{"compound": "HoAu3", "space_group": "Pmmn", "method": "r2SCAN+rVV10", "a-axis length [angstrom]": 4.965, "unit-cell edge length b [angstrom]": 6.062, "c lattice constant [angstrom]": 5.082, "measured": "a = 4.966, b = 6.06, c = 5.086 Å (diffraction, on the paper's own axes)"}